DFT results

- Ta3Nb3C2N (P3): LAK (remark: doubtful: it includes the strain energy of another functional's geometry) formation energy -0.76 eV per atom
- Sr7Mg (P-6m2): DFT-LDA formation energy 0.02 eV per atom
- α-HGaO2: DFT-LDA (remark: doubtful: it includes the strain energy of another functional's geometry) formation energy -1.90 eV per atom [measured: formation enthalpy -705.1 kJ/mol, or -1.827 eV/atom (powder, from solubility measurements and heat-capacity entropy)]
- thorite (thorium silicate): DFT-LDA (remark: doubtful: it includes the strain energy of another functional's geometry) formation energy -3.75 eV per atom [measured: formation enthalpy -2117.5 kJ/mol (thorite, 298.15 K)]
- Pt3S3Te2Se, two-dimensional structure: DFT (PBE) formation energy -0.30 eV per atom
- ordered CdTe0.25Se0.75 (P63mc, hexagonal): r2SCAN+D4 (remark: doubtful: it includes the strain energy of another functional's geometry) formation energy -0.68 eV per atom
- scandium monogermanide (ScGe) (Cmcm, orthorhombic): DFT (PBE) (remark: doubtful: it includes the strain energy of another functional's geometry) formation energy -0.82 eV per atom
- ordered TiPtGe0.5Si0.5 (R3m, rhombohedral): DFT-LDA (remark: doubtful: it includes the strain energy of another functional's geometry) formation energy -0.95 eV per atom
- BiSbSeTe2, two-dimensional structure: DFT (PBE) formation energy -0.24 eV per atom
- MoN (P63/mmc): PET-OMAD-S (machine-learned potential) formation energy -0.61 eV per atom [measured: MoN (phase not stated): formation enthalpy -70 kJ/mol]
- WSiC2 (P3m1, trigonal): WC formation energy 0.20 eV per atom
- ordered Sb2Se1.25S1.75 (Pm, monoclinic): r2SCAN+D3(BJ) (remark: doubtful: it includes the strain energy of another functional's geometry) formation energy -0.33 eV per atom
- Ge2N2O (Cmc21, orthorhombic): DFT-LDA (remark: doubtful: it includes the strain energy of another functional's geometry) formation energy -0.78 eV per atom
- Al4B4N4SbAs3 (P-6m2, hexagonal): PET-MAD-S 1.6+D3(BJ) (machine-learned potential) formation energy -0.19 eV per atom
- ordered LiFeP0.25As0.75 (Amm2, orthorhombic): MS2 (remark: doubtful: it includes the strain energy of another functional's geometry) formation energy -0.40 eV per atom
- ordered In0.5Al0.5N (P3m1, trigonal): DFT (PBE) (remark: doubtful: it includes the strain energy of another functional's geometry) formation energy -0.50 eV per atom